compound & symmetry & system & theory & mean atomic volume [A^3/atom] & experiment \\
\hline
wadsleyite-type zinc orthosilicate & - & under biaxial strain of -2.4% in the (100) plane & PBEsol & 9.7 & unstrained Zn2SiO4 (Imma): volume 9.90 Å³/atom (diffraction) \\
monoclinic In$_3$Ga$_3$Al$_4$P$_6$As$_4$ & Cm & - & r²SCAN & 22.8 & - \\
tetragonal SrEu$_4$Mg & P4/mmm & - & PBEsol & 37.5 & - \\
monoclinic Ca$_2$Au$_2$Cu$_3$ & C2/m & under uniaxial strain of +2.4% in the [001] direction & r²SCAN & 19.0 & - \\
trigonal diantimony tritelluride (Sb$_2$Te$_3$) & P-3m1 & - & CHGNet 0.3.0+D3(BJ) (machine-learned potential) & 31.5 & Sb2Te3 (R-3m): volume 31.97 Å³/atom (302 K, diffraction) \\
Mn2Fe5Pt3 & P2/m & - & MACE-MPA-0 (machine-learned potential) & 13.2 & - \\
CuSn2Sb3 & Cm & -1% biaxial strain in the (001) plane & PBEsol & 30.6 & - \\
trigonal BaIrPbO$_6$ & P312 & - & r²SCAN & 16.6 & - \\
rhombohedral Ga$_7$As$_6$Sb & R3m & - & PBEsol & 23.5 & - \\
monoclinic BaAu$_2$Bi$_2$ & P2$_1$/m & - & PBEsol & 27.9 & - \\
tetragonal YCuSi & P4/nmm & at 3 gigapascals & optB88-vdW & 18.0 & YCuSi (P63/mmc) at ambient pressure: volume 18.49 Å³/atom (diffraction) \\
tetragonal CeCoSb$_2$ & P4/nmm & under biaxial strain of +1.6% in the (110) plane & PET-OMat-S (machine-learned potential) & 23.4 & - \\